Computed values

[HSE06@PBE] MgZn2O3 in Imm2, under uniaxial strain of -1.2% in the [001] direction: calculated smallest direct gap = 3.288 eV; vs expt.: MgZn2O3 (alloy, P63mc): band gap = 3.99 eV (film, optical transmission)
[revTPSS] SrPbTi2O6 in P4/mmm, biaxial ε∥ = +1.5%, (001) plane: calculated smallest direct gap = 2.043 eV
[PBEsol+D3] ordered In0.5Ga0.5S0.25Se0.75 in P3m1: calculated smallest direct gap = 0.380 eV
[HSE06] Pb3Zn3STe5 in P3m1: calculated smallest direct gap = 1.889 eV